Computed values

| Compound | Space group | System | Functional | Remark | Result | measured |
|---|---|---|---|---|---|---|
| cubic Th3As4 | No. 220 | - | LAK | - | calculated maximum bandgap in the neighbourhood of the Fermi energy 0.747 eV; calculated ε(lowest unoccupied) − ε(highest occupied) 0.747 eV | band gap = 0.43 eV (experimental value quoted from the Gmelin handbook) |
| orthorhombic NdBr3 | No. 63 | two-dimensional (2D) nanosheet, 1 layer | rVV10 | doubtful | cleavage energy E_cl 0.30 J/m2 | - |
| monoclinic Ag2Pd5 | No. 15 | (110) surface, 9.0 Å film | DFT (LDA) | - | E_vac − E_F 4.96 eV | - |
| rhombohedral NiPtFe2 | No. 166 | (10-10) surface, 5.3 Å film | DFT-HSE06 | - | DOS within ~0.2 eV of E_F 0.341 states/eV per atom; electron spin polarization in an energy window around E_F -14.39 %; largest atomic spin magnetic moment 3.345 μB | - |